Calculated properties

When HgTe (F-43m) is measured, the volume is 33.50 Å³/atom (diffraction). PBEsol gives HgTe (mercuric telluride) (F-43m) a volume per atom of 34.6 Å³ per atom.
PET-OMat-S (machine-learned potential) predicts that MgZn3S2Te2 (C2) (+0.8% [100] uniaxial strain) has a volume per atom of 25.5 Å³ per atom.